DFT results

DFT (r2SCAN) gives LiSr3MgAs3 (Pm) an average volume per atom of 27 Å³/atom.
DFT (PBE) predicts that AlNi2Si (Pmc2_1) has a volumetric mass density of 5.66 g/cc, a signed distance to the hull of all other phases (positive above) of 104 meV atom⁻¹, an atomisation energy per atom of 4.85 eV atom⁻¹ and a N(EF) of 0.24 per eV per atom.
PBEsol+U+V gives NaMoO2 (R-3m) (element: Mo) an average Hubbard interaction ⟨U⟩ by the linear-response (LR) method of 4.26 eV, a mean linear-response V (metal–ligand) of 0.82 eV and a d character of the VBM (PBEsol+U+V) of 60 %.
In experiments on SnSr2S4 (Ama2), the volume is 26.61 Å³/atom (diffraction). HSEsol gives SnSr2S4 (Ama2) an average volume per atom of 26 Å³/atom.